Relaxed structures from a DFT study of interstitial Pd in La2O3 (Ia-3)

They can include metastable forms and reference structures, such as a clean host or a free molecule. Learned potentials proposed many of the starting structures, and made any amorphous part.

A periodic cell (La32O48Pd, charge +2), relaxed in r2SCAN with forces of up to 0.13 eV/Å left:
81
Lattice="0 0 -11.3787 0 11.3787 0 11.3787 0 0" pbc="T T T"
La 2.867 3.191 -11.373
La 0.011 5.662 -11.366
O 9.9 10.067 -10.382
O 4.119 1.478 -10.228
O 7.283 4.273 -10.209
O 1.571 7.149 -10.227
O 10.209 1.661 -9.944
O 1.161 4.091 -9.908
O 4.508 9.762 -9.925
O 1.537 10.3 -9.855
O 7.151 1.187 -9.802
O 4.249 4.579 -9.794
O 7.123 7.537 -9.718
O 9.794 7.176 -9.515
La 5.676 2.857 -8.873
La 0.2 8.61 -8.884
La 8.891 0.111 -8.652
La 3.197 0.024 -8.547
La 2.494 5.667 -8.523
Pd 8.535 8.533 -8.533
La 8.177 5.574 -8.412
La 0.012 2.828 -8.195
La 5.487 8.454 -8.184
O 7.274 9.889 -7.55
O 1.44 1.107 -7.273
O 9.918 4.499 -7.265
O 9.947 9.53 -7.346
O 4.528 1.596 -7.158
O 4.151 6.765 -7.21
O 6.856 4.026 -7.124
O 1.181 7.303 -7.142
O 9.785 1.413 -6.856
O 1.569 4.211 -6.841
O 4.117 9.918 -6.841
O 7.167 7 -6.684
La 5.677 0.027 -5.7
La 2.821 2.497 -5.696
La 11.371 5.704 -5.688
La 11.364 11.36 -5.675
La 8.533 3.138 -5.647
La 5.622 5.595 -5.638
La 2.837 8.187 -5.642
La 8.449 8.739 -5.551
O 1.554 9.909 -4.557
O 7.251 1.444 -4.537
O 9.786 7.123 -4.474
O 4.021 4.158 -4.436
O 1.095 1.523 -4.283
O 4.248 1.088 -4.182
O 10.22 4.11 -4.225
O 4.512 7.235 -4.188
O 6.797 9.818 -4.25
O 1.459 6.846 -4.094
O 9.895 10.178 -4.142
O 7.133 4.464 -4.044
La 0.013 8.531 -3.172
La 5.662 2.816 -3.148
La 8.219 0.026 -2.862
La 2.526 11.368 -2.875
La 3.163 5.7 -2.81
La 8.848 5.661 -2.825
La 0.026 2.87 -2.541
La 5.674 8.534 -2.517
O 9.935 1.221 -1.644
O 4.23 10.22 -1.595
O 6.846 1.575 -1.463
O 1.439 4.599 -1.507
O 7.173 6.889 -1.545
O 1.174 9.831 -1.501
O 4.594 4.162 -1.405
O 10.27 7.249 -1.437
O 1.665 1.529 -1.252
O 9.817 4.243 -1.151
O 7.281 9.943 -1.213
O 4.136 7.158 -1.13
La 8.618 8.327 -0.135
La 0.068 0.091 -0.048
La 8.533 2.55 -0.045
La 5.704 5.702 -0.016
La 2.851 8.881 -0.047
La 5.694 11.361 0.001

A periodic cell (La32O48Pd, charge +4), relaxed in r2SCAN with forces of up to 0.12 eV/Å left:
81
Lattice="0 0 -11.3787 0 11.3787 0 11.3787 0 0" pbc="T T T"
La 5.695 11.374 -11.373
O 7.231 4.241 -10.298
O 4.111 1.477 -10.227
O 1.567 7.149 -10.177
O 4.458 9.772 -9.952
O 10.178 1.565 -9.917
O 1.173 4.084 -9.913
O 9.459 9.793 -9.896
O 7.115 1.229 -9.771
O 4.223 4.57 -9.834
O 7.17 7.606 -9.793
O 1.443 10.296 -9.836
O 9.795 7.169 -9.45
La 5.633 2.879 -8.872
La 0.238 8.575 -8.79
La 3.169 0.045 -8.554
La 8.276 5.446 -8.577
La 8.79 0.234 -8.492
La 2.523 5.643 -8.514
Pd 8.531 8.534 -8.534
La 5.451 8.491 -8.277
La 0.053 2.808 -8.198
O 7.271 9.896 -7.607
O 9.952 4.457 -7.293
O 9.898 9.454 -7.269
O 1.468 1.121 -7.235
O 4.518 1.602 -7.155
O 6.887 4.12 -7.151
O 4.248 6.77 -7.23
O 7.611 7.268 -7.169
O 1.231 7.292 -7.116
O 4.121 9.917 -6.889
O 9.835 1.444 -6.771
O 1.576 4.211 -6.841
La 5.62 0.038 -5.669
La 2.84 2.524 -5.691
La 11.373 5.692 -5.692
La 0.042 0.022 -5.627
La 8.551 3.17 -5.642
La 5.67 5.618 -5.649
La 2.881 8.197 -5.635
La 8.487 8.789 -5.448
O 7.234 1.464 -4.571
O 4.142 4.238 -4.558
O 9.771 7.115 -4.459
O 1.603 9.914 -4.52
O 1.132 1.542 -4.238
O 10.226 4.11 -4.21
O 4.571 7.233 -4.222
O 6.77 9.84 -4.241
O 4.237 1.129 -4.144
O 7.153 4.519 -4.085
O 1.477 6.841 -4.113
O 9.918 10.182 -4.126
La 5.69 2.838 -3.17
La 0.042 8.514 -3.169
La 8.199 0.055 -2.876
La 3.166 5.692 -2.851
La 8.868 5.634 -2.811
La 2.522 11.374 -2.834
La 0 2.85 -2.522
La 5.646 8.551 -2.517
O 9.917 1.168 -1.603
O 7.151 6.886 -1.563
O 4.213 10.225 -1.575
O 6.838 1.576 -1.48
O 4.558 4.145 -1.453
O 1.449 4.559 -1.543
O 1.116 9.832 -1.466
O 10.295 7.229 -1.442
O 4.084 7.154 -1.169
O 7.297 9.951 -1.228
O 1.546 1.451 -1.129
O 9.833 4.221 -1.117
La 8.575 8.276 -0.234
La 5.648 5.666 -0.069
La 2.807 8.87 -0.054
La 0.022 0.069 -0.038
La 8.512 2.514 -0.049
La 2.854 3.167 0.001
La 0.069 5.649 -0.017

A periodic cell (La32O48Pd), relaxed in r2SCAN with forces of up to 0.17 eV/Å left:
81
Lattice="0 0 -11.3787 0 11.3787 0 11.3787 0 0" pbc="T T T"
La 2.818 3.154 -11.37
O 4.153 1.474 -10.248
O 7.259 4.23 -10.223
O 1.575 7.115 -10.229
O 9.725 9.889 -10.241
O 1.378 10.046 -9.958
O 10.17 1.614 -9.945
O 1.148 4.115 -9.914
O 6.822 7.258 -9.92
O 4.539 9.784 -9.919
O 7.14 1.16 -9.801
O 4.214 4.522 -9.796
O 9.881 6.802 -9.812
La 5.705 2.865 -8.879
La 11.321 8.445 -8.86
La 3.417 0.001 -8.538
La 8.863 0.003 -8.534
La 2.515 5.69 -8.533
La 8.174 5.688 -8.534
Pd 0.746 11.373 -8.528
La 11.322 2.929 -8.211
La 5.705 8.515 -8.192
O 9.883 4.576 -7.259
O 4.217 6.857 -7.275
O 7.141 10.221 -7.269
O 4.539 1.595 -7.153
O 6.82 4.119 -7.151
O 1.145 7.263 -7.155
O 1.377 1.332 -7.107
O 10.172 9.772 -7.127
O 9.725 1.491 -6.826
O 1.574 4.263 -6.841
O 7.257 7.15 -6.847
O 4.157 9.909 -6.821
La 5.71 0.013 -5.664
La 2.831 2.546 -5.66
La 8.508 3.192 -5.685
La 5.66 5.7 -5.678
La 11.369 5.699 -5.676
La 2.82 8.227 -5.707
La 8.509 8.852 -5.681
La 11.312 0.031 -5.601
O 7.268 1.477 -4.511
O 4.086 4.241 -4.517
O 9.773 7.148 -4.528
O 1.561 9.933 -4.534
O 1.169 1.603 -4.175
O 10.204 4.106 -4.224
O 4.496 7.287 -4.234
O 6.829 9.799 -4.224
O 4.225 1.174 -4.098
O 7.125 4.542 -4.097
O 1.452 6.859 -4.108
O 9.883 10.206 -4.073
La 5.673 2.857 -3.164
La 11.364 8.522 -3.177
La 2.517 -0.001 -2.843
La 8.178 -0.001 -2.843
La 3.148 5.692 -2.844
La 8.844 5.691 -2.846
La 11.366 2.856 -2.513
La 5.673 8.522 -2.529
O 9.886 1.172 -1.621
O 1.45 4.523 -1.586
O 7.125 6.839 -1.593
O 4.226 10.205 -1.591
O 6.826 1.579 -1.468
O 4.497 4.093 -1.46
O 10.205 7.271 -1.468
O 1.166 9.776 -1.513
O 1.56 1.445 -1.154
O 9.773 4.232 -1.165
O 4.088 7.14 -1.172
O 7.263 9.904 -1.178
La 11.31 11.347 -0.085
La 8.508 2.525 -0.012
La 5.661 5.677 -0.013
La 11.37 5.681 -0.015
La 8.51 8.19 -0.009
La 2.829 8.833 -0.033
La 5.707 11.371 -0.024

A periodic cell (La32O48Pd, charge -2), relaxed in r2SCAN:
81
Lattice="0 0 -11.3787 0 11.3787 0 11.3787 0 0" pbc="T T T"
La 8.533 8.167 -11.369
La 2.875 8.858 -11.363
La 5.724 11.342 -11.344
O 9.965 9.91 -10.529
O 4.118 1.432 -10.213
O 7.275 4.175 -10.23
O 1.613 7.149 -10.241
O 9.911 6.536 -9.964
O 10.241 1.61 -9.917
O 1.177 4.082 -9.933
O 6.535 7.099 -9.909
O 4.546 9.802 -9.882
O 7.185 1.141 -9.802
O 4.219 4.467 -9.784
O 1.513 10.228 -9.793
La 5.705 2.813 -8.858
La 11.371 8.533 -8.899
La 2.519 5.688 -8.558
La 3.17 0 -8.509
La 8.167 5.694 -8.535
Pd 8.541 8.521 -8.533
La 8.899 11.364 -8.534
La 11.363 2.874 -8.208
La 5.703 8.535 -8.167
O 1.471 1.222 -7.282
O 9.88 4.544 -7.264
O 4.177 6.84 -7.275
O 1.144 7.264 -7.185
O 10.53 9.969 -7.16
O 4.513 1.606 -7.134
O 6.826 4.078 -7.149
O 7.157 10.529 -7.099
O 1.572 4.256 -6.854
O 9.791 1.512 -6.839
O 4.077 9.916 -6.827
O 7.099 7.16 -6.535
La 0.007 0.058 -5.668
La 2.843 2.548 -5.686
La 8.508 3.168 -5.687
La 5.629 5.669 -5.68
La 11.343 5.723 -5.724
La 2.814 8.209 -5.704
La 8.534 8.9 -5.7
La 5.667 0.006 -5.629
O 7.282 1.47 -4.466
O 4.056 4.219 -4.479
O 9.802 7.185 -4.545
O 1.606 9.932 -4.512
O 10.212 4.116 -4.255
O 1.208 1.632 -4.218
O 4.466 7.283 -4.217
O 6.839 9.79 -4.175
O 4.218 1.209 -4.055
O 7.133 4.512 -4.08
O 1.432 6.854 -4.117
O 9.918 10.241 -4.077
La 0 8.558 -3.17
La 5.686 2.842 -3.138
La 8.859 5.702 -2.874
La 2.549 0.002 -2.844
La 3.138 5.686 -2.844
La 8.208 11.362 -2.815
La 0.001 2.845 -2.548
La 5.687 8.509 -2.519
O 9.932 1.176 -1.607
O 1.47 4.479 -1.632
O 7.149 6.826 -1.612
O 4.256 10.212 -1.572
O 4.48 4.056 -1.47
O 10.226 7.276 -1.512
O 1.223 9.783 -1.471
O 6.855 1.57 -1.433
O 1.633 1.47 -1.209
O 9.784 4.218 -1.221
O 4.082 7.134 -1.177
O 7.265 9.879 -1.143
La 0.02 5.681 -0.058
La 0.059 0.02 -0.009
La 8.558 2.517 0
La 2.845 3.139 -0.001
La 5.681 5.63 -0.02

A periodic cell (La32O48Pd, charge -2, atomic moments summing to 1.2 μB), relaxed in r2SCAN with forces of up to 0.24 eV/Å left:
81
Lattice="0 0 -11.3787 0 11.3787 0 11.3787 0 0" pbc="T T T"
La 11.354 0.026 -11.352
La 5.652 5.682 -11.376
La 11.36 5.685 -11.369
La 2.793 3.127 -11.338
O 4.169 1.474 -10.263
O 9.692 9.903 -10.306
O 7.24 4.252 -10.222
O 1.584 7.106 -10.246
O 10.01 1.784 -9.954
O 1.581 10.047 -9.976
O 1.135 4.131 -9.903
O 6.822 7.261 -9.914
O 4.585 9.779 -9.921
O 7.12 1.149 -9.806
O 4.204 4.517 -9.787
O 9.884 6.823 -9.805
La 5.703 2.843 -8.881
La 11.366 8.556 -8.84
Pd 0.653 0.002 -8.536
La 3.328 0 -8.534
La 8.909 0.001 -8.534
La 2.494 5.691 -8.535
La 8.194 5.688 -8.534
La 11.363 2.825 -8.23
La 5.702 8.535 -8.189
O 9.885 4.558 -7.262
O 4.207 6.857 -7.283
O 7.12 10.229 -7.264
O 6.82 4.116 -7.155
O 1.128 7.244 -7.168
O 1.582 1.334 -7.094
O 4.583 1.603 -7.148
O 10.011 9.597 -7.113
O 9.693 1.476 -6.762
O 1.586 4.274 -6.827
O 7.242 7.128 -6.849
O 4.171 9.904 -6.803
La 5.713 0.021 -5.677
La 2.843 2.543 -5.65
La 8.516 3.195 -5.688
La 5.657 5.696 -5.691
La 11.362 5.692 -5.697
La 2.788 8.248 -5.741
La 8.475 8.827 -5.652
La 11.356 11.351 -5.717
O 7.268 1.487 -4.498
O 4.105 4.262 -4.5
O 9.775 7.13 -4.51
O 1.571 9.916 -4.503
O 1.16 1.589 -4.19
O 10.208 4.108 -4.223
O 4.5 7.295 -4.249
O 6.803 9.829 -4.198
O 4.227 1.174 -4.085
O 7.12 4.547 -4.09
O 1.448 6.856 -4.109
O 9.89 10.191 -4.085
La 5.669 2.848 -3.159
La 11.364 8.544 -3.169
La 2.496 0.001 -2.844
La 8.208 0.001 -2.843
La 3.144 5.689 -2.848
La 8.848 5.693 -2.847
La 11.368 2.837 -2.522
La 5.674 8.529 -2.533
O 9.891 1.192 -1.608
O 1.449 4.527 -1.581
O 7.12 6.829 -1.596
O 4.229 10.204 -1.607
O 6.803 1.554 -1.493
O 10.21 7.27 -1.467
O 1.16 9.787 -1.5
O 4.502 4.088 -1.446
O 1.569 1.462 -1.187
O 9.774 4.251 -1.183
O 4.104 7.118 -1.194
O 7.267 9.893 -1.191
La 8.477 2.552 -0.036
La 8.517 8.186 -0.005
La 2.844 8.838 -0.039
La 5.711 11.361 -0.016

A periodic cell (La32O48Pd, charge -4), relaxed in r2SCAN with forces of up to 0.15 eV/Å left:
81
Lattice="0 0 -11.3787 0 11.3787 0 11.3787 0 0" pbc="T T T"
La 2.862 8.855 -11.357
La 8.497 8.196 -11.337
La 5.782 11.282 -11.281
O 10.015 9.876 -10.581
O 7.268 4.171 -10.251
O 1.619 7.124 -10.25
O 4.12 1.425 -10.177
O 9.85 6.474 -10.036
O 10.248 1.609 -9.942
O 1.184 4.058 -9.946
O 6.467 7.038 -9.858
O 4.469 9.79 -9.871
O 7.191 1.218 -9.797
O 4.212 4.447 -9.794
O 1.515 10.258 -9.806
La 5.713 2.819 -8.856
La 11.361 8.504 -8.876
La 2.537 5.681 -8.56
La 8.877 11.334 -8.575
La 3.152 0.002 -8.504
La 8.184 5.714 -8.498
Pd 8.566 8.501 -8.498
La 11.349 2.864 -8.212
La 5.725 8.571 -8.201
O 1.476 1.241 -7.273
O 9.873 4.469 -7.27
O 4.177 6.809 -7.267
O 1.22 7.279 -7.2
O 10.61 10.04 -7.224
O 4.504 1.627 -7.122
O 6.817 4.073 -7.125
O 7.21 10.588 -7.036
O 1.56 4.262 -6.885
O 9.796 1.514 -6.815
O 4.074 9.939 -6.818
O 7.041 7.198 -6.487
La 11.279 5.794 -5.794
La 0.005 0.065 -5.669
La 2.832 2.571 -5.689
La 8.506 3.153 -5.683
La 5.625 5.67 -5.676
La 2.827 8.21 -5.712
La 8.561 8.875 -5.709
La 5.668 0.006 -5.629
O 4.055 4.214 -4.468
O 9.789 7.198 -4.469
O 1.626 9.945 -4.509
O 7.274 1.473 -4.45
O 10.184 4.13 -4.263
O 1.217 1.636 -4.222
O 4.454 7.272 -4.209
O 6.809 9.794 -4.175
O 4.214 1.218 -4.061
O 7.121 4.507 -4.057
O 1.43 6.878 -4.123
O 9.935 10.249 -4.077
La 0.004 8.563 -3.156
La 5.686 2.829 -3.117
La 3.115 5.685 -2.856
La 8.857 5.716 -2.858
La 2.574 0.003 -2.833
La 8.21 11.352 -2.82
La 0.002 2.86 -2.574
La 5.685 8.503 -2.53
O 9.948 1.183 -1.63
O 1.473 4.47 -1.63
O 7.129 6.818 -1.608
O 4.255 10.184 -1.568
O 4.471 4.054 -1.47
O 10.26 7.274 -1.513
O 1.235 9.794 -1.48
O 6.888 1.564 -1.428
O 1.629 1.475 -1.222
O 9.795 4.21 -1.236
O 4.064 7.121 -1.18
O 7.275 9.869 -1.217
La 0.016 5.684 -0.058
La 0.063 0.017 -0.012
La 8.561 2.532 -0.001
La 2.858 3.115 -0.002
La 5.682 5.62 -0.022

A periodic cell (La32O48Pd, charge -3, atomic moments summing to 0.4 μB), relaxed in r2SCAN:
81
Lattice="0 0 -11.3787 0 11.3787 0 11.3787 0 0" pbc="T T T"
La 8.512 8.176 -11.352
La 2.872 8.858 -11.357
La 5.773 11.292 -11.294
O 10.005 9.883 -10.571
O 4.126 1.421 -10.206
O 7.271 4.171 -10.243
O 1.614 7.135 -10.248
O 9.88 6.495 -10.008
O 10.249 1.612 -9.932
O 1.184 4.067 -9.939
O 6.495 7.058 -9.877
O 4.502 9.794 -9.869
O 7.197 1.186 -9.796
O 4.214 4.452 -9.787
O 1.515 10.243 -9.799
La 5.711 2.815 -8.859
La 11.356 8.511 -8.891
La 2.529 5.686 -8.559
La 8.891 11.35 -8.558
La 3.16 0.001 -8.508
La 8.175 5.71 -8.511
Pd 8.542 8.524 -8.526
La 11.355 2.871 -8.208
La 5.716 8.557 -8.176
O 1.474 1.234 -7.28
O 9.87 4.5 -7.272
O 4.174 6.824 -7.268
O 1.187 7.273 -7.199
O 10.573 10.01 -7.191
O 4.504 1.619 -7.128
O 6.818 4.075 -7.135
O 7.186 10.57 -7.06
O 1.561 4.266 -6.861
O 9.796 1.514 -6.824
O 4.075 9.932 -6.819
O 7.06 7.187 -6.494
La 11.292 5.775 -5.776
La 0.007 0.064 -5.668
La 2.835 2.561 -5.688
La 8.508 3.161 -5.686
La 5.622 5.667 -5.679
La 2.817 8.209 -5.711
La 8.555 8.89 -5.711
La 5.667 0.008 -5.623
O 7.28 1.475 -4.453
O 4.051 4.215 -4.472
O 9.794 7.198 -4.5
O 1.62 9.939 -4.506
O 10.207 4.128 -4.266
O 1.216 1.635 -4.216
O 4.453 7.28 -4.212
O 6.824 9.797 -4.173
O 4.216 1.217 -4.052
O 7.127 4.506 -4.067
O 1.422 6.858 -4.128
O 9.933 10.247 -4.075
La 0.003 8.559 -3.161
La 5.688 2.835 -3.126
La 3.125 5.687 -2.853
La 8.859 5.711 -2.871
La 2.562 0 -2.836
La 8.208 11.355 -2.817
La 0.001 2.852 -2.562
La 5.686 8.506 -2.526
O 9.941 1.181 -1.621
O 1.472 4.47 -1.636
O 7.136 6.819 -1.611
O 4.266 10.207 -1.561
O 4.471 4.052 -1.472
O 10.243 7.271 -1.514
O 1.235 9.786 -1.476
O 6.861 1.559 -1.423
O 1.637 1.472 -1.216
O 9.788 4.212 -1.235
O 4.068 7.127 -1.183
O 7.273 9.868 -1.187
La 0.021 5.679 -0.065
La 0.066 0.021 -0.009
La 8.56 2.525 -0.002
La 2.853 3.126 -0.001
La 5.681 5.623 -0.021

A periodic cell (La32O48Pd, charge -1, atomic moments summing to 0.4 μB), relaxed in r2SCAN with forces of up to 0.13 eV/Å left:
81
Lattice="0 0 -11.3787 0 11.3787 0 11.3787 0 0" pbc="T T T"
La 8.517 8.206 -11.373
La 2.79 3.117 -11.333
O 4.21 1.487 -10.285
O 7.247 4.244 -10.22
O 1.583 7.122 -10.23
O 9.729 9.909 -10.228
O 1.352 10.021 -9.987
O 10.058 1.668 -9.95
O 1.128 4.153 -9.919
O 6.827 7.26 -9.918
O 4.549 9.771 -9.928
O 7.119 1.153 -9.799
O 4.206 4.521 -9.79
O 9.881 6.813 -9.811
La 5.709 2.869 -8.884
La 11.337 8.491 -8.817
Pd 0.915 0.001 -8.537
La 2.497 5.691 -8.533
La 8.193 5.691 -8.532
La 3.5 11.377 -8.535
La 8.847 11.376 -8.536
La 11.337 2.888 -8.252
La 5.71 8.514 -8.187
O 9.883 4.566 -7.262
O 4.208 6.859 -7.28
O 7.118 10.229 -7.267
O 6.83 4.115 -7.152
O 1.352 1.357 -7.085
O 4.55 1.606 -7.144
O 1.127 7.228 -7.149
O 10.061 9.711 -7.12
O 7.243 7.136 -6.85
O 9.725 1.469 -6.844
O 1.58 4.259 -6.839
O 4.21 9.892 -6.78
La 2.815 2.542 -5.656
La 8.522 3.178 -5.695
La 5.649 5.693 -5.684
La 11.367 5.683 -5.681
La 2.789 8.259 -5.735
La 8.493 8.833 -5.668
La 11.338 11.348 -5.673
La 5.72 0.012 -5.647
O 7.28 1.48 -4.505
O 4.08 4.241 -4.511
O 9.773 7.133 -4.517
O 1.563 9.92 -4.495
O 1.168 1.587 -4.188
O 10.195 4.101 -4.228
O 4.497 7.286 -4.241
O 6.826 9.814 -4.206
O 4.227 1.179 -4.094
O 7.119 4.537 -4.102
O 1.448 6.855 -4.108
O 9.889 10.181 -4.076
La 5.668 2.854 -3.158
La 11.367 8.526 -3.161
La 2.51 0.002 -2.844
La 8.216 0.004 -2.846
La 3.137 5.69 -2.844
La 8.839 5.688 -2.847
La 11.369 2.85 -2.533
La 5.667 8.526 -2.535
O 9.89 1.199 -1.616
O 1.449 4.521 -1.584
O 7.119 6.84 -1.587
O 4.23 10.203 -1.596
O 6.823 1.566 -1.486
O 4.497 4.092 -1.451
O 10.191 7.279 -1.462
O 1.165 9.791 -1.505
O 1.563 1.46 -1.195
O 9.775 4.246 -1.171
O 4.084 7.137 -1.177
O 7.28 9.903 -1.19
La 11.34 0.034 -0.017
La 8.491 2.541 -0.025
La 5.649 5.682 -0.006
La 11.373 5.699 -0.012
La 2.814 8.837 -0.039
La 5.721 11.369 -0.039

A periodic cell (La32O48Pd, charge +1, atomic moments summing to 1 μB), relaxed in r2SCAN:
81
Lattice="0 0 -11.3787 0 11.3787 0 11.3787 0 0" pbc="T T T"
La 5.707 5.708 -11.373
La 11.376 5.678 -11.356
La 5.691 11.376 -11.377
O 9.881 10.023 -10.349
O 4.106 1.475 -10.227
O 7.281 4.243 -10.217
O 1.591 7.149 -10.227
O 10.213 1.644 -9.93
O 1.159 4.096 -9.907
O 4.518 9.779 -9.919
O 7.151 1.179 -9.8
O 4.241 4.564 -9.789
O 6.984 7.38 -9.821
O 1.519 10.272 -9.834
O 9.872 7.015 -9.675
La 5.675 2.849 -8.878
La 0.139 8.582 -8.887
La 8.884 0.091 -8.606
La 3.19 0.018 -8.54
La 8.183 5.595 -8.461
La 2.499 5.67 -8.525
Pd 8.534 8.532 -8.533
La 0.013 2.838 -8.19
La 5.549 8.484 -8.179
O 7.196 10.049 -7.391
O 1.446 1.123 -7.278
O 9.918 4.508 -7.266
O 4.531 1.591 -7.161
O 4.17 6.793 -7.23
O 10.084 9.684 -7.245
O 6.853 4.044 -7.138
O 1.17 7.287 -7.148
O 9.785 1.445 -6.851
O 1.581 4.212 -6.84
O 4.097 9.917 -6.839
O 7.186 7.042 -6.718
La 5.693 0.009 -5.712
La 2.829 2.487 -5.691
La 8.534 3.156 -5.657
La 5.643 5.624 -5.656
La 11.377 5.691 -5.688
La 2.835 8.19 -5.657
La 11.356 11.359 -5.695
La 8.481 8.793 -5.581
O 7.263 1.449 -4.536
O 4.043 4.176 -4.466
O 9.796 7.132 -4.496
O 1.555 9.907 -4.549
O 1.118 1.542 -4.264
O 4.242 1.108 -4.156
O 10.221 4.108 -4.222
O 4.515 7.247 -4.203
O 6.816 9.818 -4.233
O 7.136 4.482 -4.064
O 1.461 6.843 -4.098
O 9.905 10.192 -4.114
La 5.665 2.823 -3.16
La 0.014 8.526 -3.163
La 2.519 11.372 -2.872
La 8.212 0.02 -2.849
La 3.171 5.694 -2.814
La 8.854 5.668 -2.838
La 0.024 2.864 -2.53
La 5.676 8.538 -2.525
O 9.933 1.205 -1.624
O 7.162 6.873 -1.573
O 4.23 10.223 -1.589
O 6.845 1.578 -1.466
O 1.447 4.578 -1.533
O 10.251 7.248 -1.454
O 1.172 9.819 -1.486
O 4.571 4.144 -1.426
O 1.644 1.511 -1.222
O 9.805 4.238 -1.153
O 7.271 9.933 -1.192
O 4.132 7.161 -1.139
La 8.586 8.272 -0.106
La 0.046 0.062 -0.03
La 8.531 2.533 -0.034
La 2.862 3.2 0
La 2.853 8.876 -0.031

A periodic cell (La32O48Pd, charge +3, atomic moments summing to 0.9 μB), relaxed in r2SCAN with forces of up to 0.16 eV/Å left:
81
Lattice="0 0 -11.3787 0 11.3787 0 11.3787 0 0" pbc="T T T"
La 2.854 3.169 -11.374
O 7.252 4.259 -10.253
O 4.114 1.476 -10.224
O 1.572 7.149 -10.203
O 9.736 9.958 -10.146
O 10.197 1.618 -9.93
O 1.168 4.094 -9.912
O 4.485 9.774 -9.942
O 7.131 1.204 -9.788
O 4.235 4.57 -9.817
O 7.146 7.566 -9.765
O 1.488 10.293 -9.845
O 9.796 7.167 -9.487
La 5.656 2.863 -8.87
La 0.22 8.59 -8.83
La 3.176 0.032 -8.551
La 8.84 0.178 -8.564
La 8.227 5.509 -8.502
La 2.513 5.657 -8.516
Pd 8.533 8.532 -8.533
La 0.032 2.823 -8.198
La 5.467 8.476 -8.237
O 7.271 9.899 -7.579
O 9.937 4.483 -7.278
O 9.921 9.499 -7.301
O 1.453 1.116 -7.249
O 4.521 1.593 -7.156
O 4.201 6.773 -7.22
O 6.871 4.067 -7.137
O 1.202 7.292 -7.126
O 7.33 7.108 -6.921
O 4.115 9.918 -6.863
O 9.816 1.428 -6.813
O 1.573 4.212 -6.843
La 5.643 0.035 -5.677
La 2.836 2.518 -5.695
La 5.68 5.641 -5.661
La 0 5.696 -5.685
La 0.018 0.008 -5.639
La 8.549 3.153 -5.648
La 2.854 8.186 -5.64
La 8.473 8.776 -5.499
O 7.242 1.458 -4.56
O 4.11 4.215 -4.527
O 9.775 7.121 -4.471
O 1.582 9.915 -4.53
O 1.12 1.539 -4.251
O 4.236 1.115 -4.156
O 10.227 4.107 -4.214
O 4.553 7.246 -4.213
O 6.784 9.826 -4.246
O 7.156 4.506 -4.076
O 1.47 6.843 -4.098
O 9.904 10.181 -4.132
La 5.682 2.836 -3.174
La 0.027 8.52 -3.176
La 8.199 0.042 -2.873
La 3.177 5.692 -2.851
La 8.869 5.646 -2.814
La 2.512 11.373 -2.835
La 0.007 2.851 -2.516
La 5.661 8.543 -2.512
O 9.914 1.181 -1.612
O 7.163 6.884 -1.554
O 4.219 10.222 -1.589
O 6.841 1.581 -1.475
O 1.453 4.571 -1.532
O 1.134 9.819 -1.477
O 4.569 4.147 -1.439
O 10.283 7.241 -1.441
O 1.576 1.472 -1.161
O 4.106 7.151 -1.157
O 7.292 9.946 -1.217
O 9.827 4.229 -1.128
La 8.593 8.29 -0.189
La 0.009 0.043 -0.026
La 8.52 2.534 -0.039
La 0.048 5.654 -0.012
La 5.669 5.677 -0.049
La 2.832 8.879 -0.048
La 5.689 11.373 -0.003

A periodic cell (La32O48Pd, charge +1, atomic moments summing to 1 μB), relaxed in r2SCAN with forces of up to 0.25 eV/Å left:
81
Lattice="0 0 -11.3787 0 11.3787 0 11.3787 0 0" pbc="T T T"
O 4.125 1.476 -10.318
O 7.289 4.231 -10.266
O 1.563 7.141 -10.24
O 9.771 9.9 -10.248
O 10.206 1.563 -9.945
O 1.148 4.081 -9.934
O 6.829 7.282 -9.935
O 4.527 9.784 -9.947
O 7.15 1.156 -9.836
O 4.214 4.529 -9.829
O 9.913 6.849 -9.817
O 1.447 10.22 -9.843
La 5.694 2.854 -8.912
La 11.369 8.538 -8.881
La 3.176 0.03 -8.715
La 2.496 5.676 -8.578
La 8.201 5.683 -8.576
La 8.815 11.35 -8.602
La 5.673 8.503 -8.254
La 11.367 2.829 -8.242
O 1.515 1.151 -7.304
O 9.905 4.497 -7.332
O 4.215 6.831 -7.303
O 7.096 10.195 -7.313
O 4.541 1.63 -7.201
O 6.84 4.111 -7.196
O 1.122 7.239 -7.183
O 10.156 9.787 -7.157
O 9.737 1.447 -6.903
O 1.561 4.225 -6.887
O 7.254 7.141 -6.89
O 3.977 9.94 -6.878
Pd 2.5 11.097 -5.834
La 5.717 0.044 -5.716
La 11.113 0.019 -5.681
La 2.881 2.621 -5.725
La 8.502 3.188 -5.737
La 5.701 5.678 -5.716
La 11.331 5.665 -5.731
La 2.821 8.057 -5.706
La 8.475 8.812 -5.707
O 7.291 1.451 -4.568
O 4.115 4.244 -4.539
O 9.764 7.124 -4.55
O 1.633 9.789 -4.421
O 1.21 1.46 -4.317
O 10.215 4.05 -4.271
O 6.816 9.794 -4.263
O 4.528 7.242 -4.247
O 4.247 1.181 -4.112
O 7.154 4.515 -4.141
O 1.432 6.781 -4.137
O 9.876 10.17 -4.105
La 5.697 2.846 -3.184
La 11.363 8.481 -3.172
La 8.855 5.662 -2.873
La 8.179 11.359 -2.854
La 3.168 5.675 -2.849
La 2.538 11.377 -2.762
La 0.008 2.82 -2.561
La 5.686 8.508 -2.545
O 9.917 1.152 -1.642
O 1.448 4.508 -1.617
O 7.151 6.827 -1.614
O 4.237 10.193 -1.591
O 6.857 1.572 -1.493
O 4.524 4.101 -1.493
O 10.214 7.242 -1.488
O 1.149 9.766 -1.468
O 1.568 1.458 -1.168
O 9.818 4.19 -1.213
O 4.093 7.141 -1.183
O 7.277 9.893 -1.19
La 8.54 2.51 -0.037
La 2.838 3.185 -0.042
La 5.683 5.68 -0.032
La 11.363 5.666 -0.016
La 8.529 8.182 -0.029
La 2.83 8.831 -0.02
La 5.714 11.362 -0.038
La 11.346 11.354 -0.039
